Calculated properties

Crystal, Symmetry, System, expt., Functional, Cell volume per atom [Å3/atom]
intermetallic Ti2Ru7, Fmmm, -, -, DFT (r2SCAN), 15
Mg2CrN3, C2/c, -, -, DFT-PBEsol, 11
Ga4In2Te5Se, Cm, -, -, rev-vdW-DF2, 31
bismuth oxyselenide, I4/mmm, under uniaxial strain of -1.5% in the [100] direction, unstrained Bi2O2Se (I4/mmm): volume 18.49 Å³/atom (diffraction), hybrid DFT (HSE06), 18